* Hg<sub>2</sub>PBr(11-20) slab in R3m, d<sub>slab</sub> = 6.4 Å: GGA-PBEsol calculated minimum vertical band gap 1.683 eV
* TiPt<sub>8</sub> in I4/mmm, neutral Ti-on-Pt antisite defect (Ti<sub>Pt</sub>) (next to 11 Pt and 1 Ti), 27-atom cell, Pt-rich growth conditions: r²SCAN (remark: doubtful: it includes the strain energy of another functional's geometry) formation energy E<sub>f</sub> 1.40 eV
* ferroelectric orthorhombic ZrO<sub>2</sub>: r2SCAN0 calculated band gap E<sub>g</sub> 6.69 eV [measured: ZrO2 (phase not stated): band gap 5.8 eV (gate oxide)]
* tetragonal AgInS<sub>2</sub>(110) slab, d<sub>slab</sub> = 6.2 Å: PET-OMAD-S (machine-learned potential) surface energy 0.40 J/m2
* AlGaO3 in R3c: GGA-PBEsol calculated band gap E<sub>g</sub> 3.88 eV [measured: AlGaO3 (alloy, R-3c): band gap 6.45 eV (film, XPS energy-loss onset)]
* ordered Mg<sub>0.75</sub>Cd<sub>0.25</sub>O in P3m1: GGA-PBEsol (remark: doubtful) orientationally averaged electronic relative permittivity ε<sub>r</sub>,∞ 3.727, orientationally averaged refractive index in the long-wavelength limit 1.930
* YbGePI in R3m, 2D sheet, 1-layer slab: rev-vdW-DF2 cleavage energy 0.38 J/m2
* LaScSb in I4/mmm, neutral Sc-on-La antisite, 30-atom cell: GGA-PBEsol average DOS within approximately ±0.4 eV of the Fermi level 1.363 states/eV per atom
* SnGeO4 in Cmmm, Cl substituting for O (next to 2 Ge and 1 Sn), 1 in 16: GGA-PBEsol calculated widest band gap in the vicinity of the Fermi level 0.364 eV, calculated HOMO-LUMO gap 0.000 eV
* pyrite-type PdSe<sub>2</sub>, Au incorporated on the Pd sublattice (Au<sub>Pd</sub>), 1 out of 8: PW91 average DOS within approximately ±0.4 eV of the Fermi level 0.563 states/eV per atom
* MgO, N incorporated on the O sublattice (N<sub>O</sub>), 1 out of 16: r2SCAN0 calculated widest band gap in the vicinity of the Fermi level 5.617 eV, calculated HOMO-LUMO gap 0.000 eV, total spin moment per cell 1 μ_B, largest local spin magnetic moment μ<sub>spin</sub> 0.538 μ_B [measured: undoped MgO (rock salt, Fm-3m): band gap 7.83 eV]
* ZnAl<sub>2</sub>S<sub>4</sub> in Fd-3m: MACE-MPA-0 (machine-learned potential) mean atomic volume 18.4 A^3/atom [measured: volume 17.88 Å³/atom (diffraction)]
* Cd3MnZn2O6 in Cm: GGA-PBE E<sub>f</sub> -1.20 eV atom⁻¹
* In<sub>2</sub>GaAl<sub>3</sub>P<sub>6</sub> in P31m: SevenNet-0 (machine-learned potential) θ<sub>D</sub> from elastic constants 358.8 K
* GdH3O3 in P63/m, (0001) surface, 5.4 Å film: GGA-PBE geometric slab thickness excluding atomic radii 4.952 Å, shortest nearest-neighbor distance 0.972 Å
* ordered Rb<sub>0.75</sub>Na<sub>0.25</sub>F in Pm-3m: SCAN (remark: doubtful: it includes the strain energy of another functional's geometry) energy relative to the composition-weighted average of NaF and RbF in their Fm-3m forms 102.4 meV per atom
* Td-WSe2 in Pmn21, sheet, 1 layer: rev-vdW-DF2 vacuum work function 5.05 eV [measured: WSe2 (P63/mmc): work function 3.95 eV (monolayer, film, UPS)]
* Ir3RuSe8 in R-3: GGA-PBEsol (remark: doubtful) average DOS within approximately ±0.4 eV of the Fermi level 0.618 states/eV per atom
* InCu<sub>2</sub>Sb(11-20) slab in P-6m2, d<sub>slab</sub> = 12.6 Å: GGA-PBEsol vacuum work function 4.42 eV
* CuAl<sub>2</sub>SiN<sub>4</sub> in P-6m2, neutral Al-on-Cu antisite defect (Al<sub>Cu</sub>), 32 atoms per supercell, pure elements as reference: RPBE (remark: doubtful: it includes the strain energy of another functional's geometry) formation energy E<sub>f</sub> -4.16 eV
* ordered GeS<sub>0.4</sub>Te<sub>0.6</sub> in Cm: PET-MAD-S 1.6 (machine-learned potential) frequency of the lowest Γ-point optical mode (negative values denote imaginary frequencies) 39.58 cm^-1
* PtMoSe<sub>3</sub>Te in P3m1: rev-vdW-DF2 average DOS within approximately ±0.4 eV of the Fermi level 0.471 states/eV per atom
* ordered Ga<sub>0.5</sub>Al<sub>0.5</sub>Sb in R3m: GGA-PBE calculated minimum vertical band gap 0.208 eV
* NaBi(110) slab in P4/mmm, d<sub>slab</sub> = 7.2 Å: GGA-PBEsol surface energy 0.45 J/m2
* CoNiSi<sub>4</sub> in C2/m: GGA-PBE (remark: doubtful: it includes the strain energy of another functional's geometry) E<sub>f</sub> -0.44 eV atom⁻¹
* Ga4AlP2As3 in R3m, (11-20) surface, 3.9 Å film: optB88-vdW conduction band minimum below the vacuum level 3.85 eV
* Mn2CoAl in F-43m, neutral Al-on-Co antisite, 32-atom cell, from the pure elements: GGA-PBEsol (remark: doubtful) formation energy E<sub>f</sub> 0.74 eV
* ordered Ga<sub>0.5</sub>Al<sub>0.5</sub>As<sub>0.5</sub>Sb<sub>0.5</sub>(11-20) slab in P3m1, d<sub>slab</sub> = 6.3 Å: WC conduction band minimum below the vacuum level 4.46 eV
* gamma-CuBr in F-43m, (110) surface, 15.8 Å film: RPBE valence band maximum below the vacuum level 5.06 eV
* B2 FeAl(110) slab, d<sub>slab</sub> = 4.0 Å: GGA-PBE average DOS within approximately ±0.2 eV of the Fermi level 0.976 states/eV per atom, spin polarisation of the electronic states near the Fermi level -46.73 %, largest local spin magnetic moment μ<sub>spin</sub> 2.140 μ_B
* 4H-SnS<sub>2</sub> in P6<sub>3</sub>mc, 2D sheet, 5-layer: HSE06@PBE (remark: doubtful) conduction band minimum below the vacuum level 5.13 eV [measured: SnS2 (P-3m1): electron affinity 4.2 eV]
* rock-salt ScN in Fm-3m, (001) surface, 8.9 Å film: GGA-PBE valence band maximum below the vacuum level 3.58 eV